ordered Mg0.5Zn0.5O (R-3m, rhombohedral), (10-10) facet, film 4.3 angstroms in thickness
functional: GGA-PBE
ionization energy: 4.03 eV

RbYOS (Pmm2), Te substituting for S, 1 in 8
functional: r2SCAN meta-GGA
remark: doubtful: it includes the strain energy of another functional's geometry
substitution energy: 1.22 eV

thortveitite-type Mg2As2O7 (C2/m)
functional: HSE03
calculated smallest direct gap: 4.777 eV

In4NAs3 (R3m), (11-20) surface, 8.1 Å film
functional: GGA-PBEsol
ionization energy: 4.98 eV

Fe3NiB2 (Fmm2, orthorhombic)
functional: GGA-PBEsol
magnetic moment: 0.97 μB per atom

Si2CGe (R3m, rhombohedral), (11-20) facet, film 5.1 angstroms in thickness
functional: GGA-PBEsol
work function: 4.87 eV

orthorhombic platinum monosilicide (Pnma, orthorhombic), (100) facet, film 11.2 angstroms in thickness
functional: r2SCAN meta-GGA
calculated band gap: 0.00 eV
observed: bulk PtSi (B31, Pnma): band gap = 0 eV (a metal, no gap)

Sb2Se2Te (C2/m)
functional: PET-MAD-S 1.6+D3(BJ) (machine-learned potential)
volume: 28.8 Å³ per atom
observed: Sb2Se2Te (R3m): volume = 28.79 Å³/atom (diffraction)